DFT results

formula	symmetry	case	theory	remark	result	measured
NbCoAg	P63/mmc	-	r2SCAN	-	D(E) averaged from about 0.2 eV below to about 0.2 eV above EF 0.922 states/eV per atom; spin polarization near the Fermi level -36.24 %; largest atomic spin magnetic moment 1.741 μB	-
BiInS3	P21/m	+1.6% biaxial strain in the (010) plane	MGGAC	-	calculated band gap 2.09 eV	BiInS3 (Pnma): band gap = 1.3 eV (film, 500 nm, optical absorption)
Pd-Au-Zn compound PdAu2Zn2	R-3m	-1.5% biaxial strain in the (0001) plane, other dimensions held	LDA	-	D(E) averaged from about 0.2 eV below to about 0.2 eV above EF 0.211 states/eV per atom	-
2H-CuAlO2	-	-1.5% uniaxial strain along [1-100]	PBEsol	without LO-TO splitting	highest optical phonon frequency at Γ 845 1/cm	unstrained CuAlO2 (delafossite 3R, R-3m): highest zone-centre phonon = 773 cm⁻¹ (powder, 300 K, Raman spectroscopy)
ordered In0.5Al0.5S	C2/c	-	r2SCAN	without LO-TO splitting	highest optical phonon frequency at Γ 509 1/cm	-
vanadium telluride (V3Te2)	I4/mmm	-	r2SCAN+D3(BJ)	-	D(E) averaged from about 0.2 eV below to about 0.2 eV above EF 0.709 states/eV per atom; G_VRH 32.84 GPa; E_Hill 84.64 GPa; elastic stiffness constant C11 180.1 GPa; elastic stiffness constant C12 78.74 GPa; elastic stiffness constant C13 19.02 GPa	-
Pt-Rh-Al compound PtRh2Al4	Cmmm	-	mBEEF	-	heat of formation -1.14 eV/atom	-
Sc2SnGeO7	Cm	-	PBEsol	doubtful	harmonic average of the effective mass of holes over crystal directions 3.787 m_0	-
ordered CdS0.6Te0.4	C2	-	DD-r2SCANH+SOC	-	calculated band gap 1.89 eV	CdS0.6Te0.4 (alloy): optical gap = 1.54 eV (film, direct allowed transition, Tauc plot)
calcium lead hafnium oxide (CaPbHf2O6)	Imm2	+2% biaxial strain in the (100) plane	r2SCAN	-	longest Pb bond length in the first coordination shell 2.623 Å; strain perpendicular to the (100) plane -1.426 %	-
tungsten oxide (WO2)	Fm-3m	-	r2SCAN	-	average volume per atom 9.8 Å³/atom	WO2 (P21/c): volume = 11.09 Å³/atom (diffraction)
Al4Se3O2	C2/m	-	HSE06	-	calculated band gap 0.00 eV	-